* wurtzite SiC, under uniaxial strain of -2% in the [1-100] direction: HSE06@PBE theoretical band gap 3.02 eV; vs expt.: unstrained SiC (2H, P63mc): band gap = 3.33 eV (indirect)
* BAl2N3 in Immm: HSE06@PBE theoretical band gap 3.55 eV
* LiAuS in Fddd, +3% biaxial strain in the (100) plane, other dimensions held: HSE06@PBE theoretical band gap 2.34 eV
* W2MoS3Se3 in Cm, +1.6% biaxial strain in the (001) plane, other dimensions held: PBE+D3(BJ) theoretical band gap 0.91 eV
* cobalt nickel silicide (CoNi2Si6) in I4/mmm, under an applied pressure of 3 GPa: PBEsol theoretical band gap 0.00 eV
* GeF2 in Pnma, +1.5% uniaxial strain along [010]: HSE06@PBE theoretical band gap 5.27 eV
* In2AlAs3 in I-4m2: GW (G₀W₀@PBE) theoretical band gap 0.94 eV
* molybdenum telluride (MoTe2), 2D sheet, +6% uniaxial strain along the shortest lattice vector, other dimensions fixed: LDA theoretical band gap 0.00 eV
* 1T-HfS2, under biaxial strain of -0.8% in the (0001) plane: HSE06@PBE theoretical band gap 1.69 eV; vs expt.: HfS2 (P-3m1): band gap = 1.96 eV (n-type)
* hexagonal LaCl3, under biaxial strain of +2.4% in the (0001) plane: PBE theoretical band gap 3.71 eV; vs expt.: unstrained LaCl3 (P63/m): optical gap = 6.53 eV (10 K, luminescence excitation spectrum)
* WMoSe4 in P-6m2, -2.25% uniaxial strain along [0001], other dimensions held: GFN1-xTB (tight binding) theoretical band gap 0.98 eV; vs expt.: Mo0.5W0.5Se2 (monolayer, P63/mmc): optical gap = 1.57 eV (monolayer, 300 K, photoluminescence)
* Na3HI2 in P4/mmm: HSE06@PBE theoretical band gap 4.63 eV
* rhombohedral WS2, +1.2% [1-100]/[0001] shear strain: LDA (VWN) theoretical band gap 0.83 eV; vs expt.: unstrained WS2 (3R, R3m): optical gap = 2.07 eV
* Mg4GeSiO8 in C2/m, at the lattice parameters of Mg4SnSiO8: HSE06@PBE theoretical band gap 4.45 eV
* thallium tin fluoride (Tl2SnF6) in P-3m1, at the lattice parameters of Cs2SnF6: PBE (remark: doubtful) theoretical band gap 4.68 eV
* wurtzite GaAs in P6_3mc: LDA theoretical band gap 0.43 eV; vs expt.: GaAs (phase not stated): band gap = 1.43 eV (near room temperature)
* tantalum titanium silicide (TaTi3Si4) in Pmmm, under biaxial strain of -0.8% in the (001) plane: PBE theoretical band gap 0.00 eV
* GeSi3 in P2_1/m, under an applied pressure of 3 GPa: GW (G₀W₀@PBE) theoretical band gap 0.72 eV
* indium gallium aluminum phosphide (In3Ga2AlP6) in Cm: HSEsol theoretical band gap 1.54 eV
* Ge2PBr, 2D sheet, ε_biax = +2% in plane: PBE+D2 theoretical band gap 1.03 eV
* tantalum oxide (Ta2O5) in Cmmm, under biaxial strain of -0.8% in the (001) plane: SCAN theoretical band gap 2.62 eV; vs expt.: unstrained Ta2O5 (phase not stated): band gap = 3.9 eV
* W2SeTe3 in Imm2, ordered, space group Imm2, 29% unlike pairs: LDA theoretical band gap 0.64 eV
* CaCN2 in R-3m, under uniaxial strain of -1.2% in the [11-20] direction: HSE06@PBE theoretical band gap 4.75 eV
* ZrTeO5 in Amm2: HSE06@PBE theoretical band gap 1.54 eV
* Al3PAs2 in I-4m2: GW (G₀W₀@PBE) theoretical band gap 2.13 eV
* intermetallic Fe3CoMn3 in Cm, under biaxial strain of -1% in the (100) plane: PBEsol (remark: doubtful) theoretical band gap 0.00 eV
* ZrHf2S3Se3 in P3m1, under biaxial strain of -1.5% in the (0001) plane: LDA theoretical band gap 0.00 eV
* ScGaN2 in P3m1, on the lattice of InGaN2: LDA theoretical band gap 2.14 eV
* PbZrSrBaO6 in Pmmm, at the lattice parameters of BaSrZrTiO6: HSE03 theoretical band gap 3.74 eV
* sodium gallium selenide (NaGaSe2) in I4/mcm, at the lattice parameters of NaGaTe2: HSE06@PBE theoretical band gap 2.14 eV
* hafnium zirconium sulfide (HfZrS4) in P-4m2: GLLB-SC theoretical band gap 1.93 eV
* gallium aluminum phosphide (Ga3AlP4) in Amm2: GW (G₀W₀@PBEsol) theoretical band gap 2.10 eV